Simulation summary

At the HSE06 level, Ti3AlC (Pm-3m) (+2.25% uniaxial strain along [110], other dimensions held) shows a calculated band gap of 0.00 eV. In the lab, SrTa2O6 (Pnma) shows a band gap of 4.4 eV (powder, diffuse-reflection absorption spectroscopy). At the HSE06 level, SrTa2O6 (C2/m, no. 12) shows a calculated band gap of 5.83 eV. According to optPBE-vdW, Ti3Co2Ag (P4/mmm) has a calculated band gap of 0.00 eV. According to HSE06, MnCoPtNi (Pmmm, no. 47) (-0.75% (001) biaxial strain) has a calculated band gap of 0.00 eV. According to HISS+SOC, MgHf3N (Pm-3m, no. 221) has a calculated band gap of 0.00 eV. According to HSE06, PbZn3S4 (P-43m, no. 215) has a calculated band gap of 1.55 eV. In the lab, AgAlSe2 (I-42d) shows a band gap of 2.55 eV (chalcopyrite). According to HSE06, chalcopyrite AgAlSe2 has a calculated band gap of 2.32 eV. According to HSE06, LaHf2Hg3In6 (C2/m, no. 12) has a calculated band gap of 0.00 eV. At the WC level, Hf2ZrGa3Al6 (Fmmm) (at 2 GPa) shows a calculated band gap of 0.00 eV. According to HSE06, ordered ScSe0.5Te0.5 (R3m, no. 160) has a calculated band gap of 0.00 eV. At the DSH level, CsRb3AuI2Cl (Pm) shows a calculated band gap of 4.89 eV. According to TASK, CaBi2TiO6 (R3) (at 6 GPa) has a calculated band gap of 3.81 eV. According to HSE06, K2CrH5 (P4/mmm) has a calculated band gap of 4.18 eV. At the HSE06 level, Cd2HgZnSe4 (Cm, no. 8) shows a calculated band gap of 1.09 eV. According to HSE06, ScHfRuCo (F-43m) has a calculated band gap of 0.00 eV. According to vdW-DF3-opt2, MgCdGa4O8 (F-43m, no. 216) (at the lattice parameters of MgCdIn4O8) has a calculated band gap of 1.16 eV. At the HSE06 level, Si2N2O (Cmc21, no. 36) (shear strain of +3.38% between the [001] and [100] directions) shows a calculated band gap of 6.56 eV. According to HSEsol, BaAg2AlSn (Imm2) has a calculated band gap of 0.00 eV. At the vdW-DF3-opt2 level, La2Pd2GaAs (P-6m2, no. 187) shows a calculated band gap of 0.00 eV. At the HSE06 level, Mg7Ga (P-6m2, no. 187) shows a calculated band gap of 0.00 eV. At the PBEsol level, CdHgSSe (P3m1, no. 156) shows a calculated band gap of 0.00 eV. At the HSE06 level, KNaCa2I2Br4 (Amm2, no. 38) shows a calculated band gap of 4.52 eV. At the HISS level, TaNb2P5 (Cmc21, no. 36) shows a calculated band gap of 0.00 eV. At the optPBE-vdW level, Ag2In2SeTe3 (C2, no. 5) shows a calculated band gap of 0.00 eV.